Computed values

Bi2Ge3O9 (P63/m, hexagonal) by r²SCAN => lattice constant a 7.001 Å, lattice parameter c 9.902 Å [expt.: a = 7.006, c = 9.786 Å (diffraction)]
ordered Hg0.75Zn0.25S (P-43m, cubic) by r²SCAN => lattice constant a 5.786 Å
In3GaPSb3 (P1) by r²SCAN => lattice constant a 4.439 Å, cell parameter along the b axis 7.648 Å, lattice parameter c 7.730 Å
1T-SnSe2 (P-3m1, trigonal), Sc incorporated on the Sn sublattice (Sc(Sn)), 1/9 substitution by r2SCAN+D3(BJ) => lattice constant a 3.846 Å, lattice parameter c 6.022 Å, average distance from the dopant site to its 6 nearest neighbors 2.715 Å, relative change in volume per atom -2.231 %
copper tin chloride Cu2SnCl6 (R3, rhombohedral), Cd incorporated on the Cu sublattice (Cd(Cu)) (site 2 of 2), 1/8 substitution by r2SCAN+D3(BJ) => lattice constant a 6.376 Å, lattice parameter c 17.96 Å, average distance from the dopant site to its 3 nearest neighbors 2.597 Å, relative change in volume per atom 2.430 %
BeCdSe2 (I-42d), Ga substituting for Be, 1 in 8 by r²SCAN => lattice constant a 5.783 Å, lattice parameter c 11.00 Å, average distance from the dopant site to its 4 nearest neighbors 2.529 Å, relative change in volume per atom 3.308 %
Y4SbAsSe2 (P2/m, monoclinic) by r²SCAN => lattice constant a 7.192 Å, cell parameter along the b axis 4.168 Å, lattice parameter c 7.256 Å
LaPt3Sn (P2) by r²SCAN => lattice constant a 4.175 Å, cell parameter along the b axis 6.141 Å, lattice parameter c 4.183 Å
Zr-V-Co compound Zr2VCo3 (R-3m, rhombohedral) by PBEsol => lattice constant a 5.021 Å, lattice parameter c 11.37 Å
V3Ni2 (Fmmm) by r²SCAN (remark: doubtful: two programs disagree under PBEsol) => lattice constant a 3.359 Å
Ir-Ni compound Ir2Ni (Immm, orthorhombic) by r²SCAN => lattice constant a 2.703 Å, cell parameter along the b axis 3.688 Å, lattice parameter c 7.846 Å, crystal density 18.81 g/cm^3, mean distance to the closest neighbouring atom 2.605 Å, closest atom–atom distance 2.594 Å
barium iridium oxide Ba2IrO6 (Fm-3m, cubic) by r²SCAN => lattice constant a 8.171 Å, crystal density 6.853 g/cm^3, mean distance to the closest neighbouring atom 2.094 Å, closest atom–atom distance 1.865 Å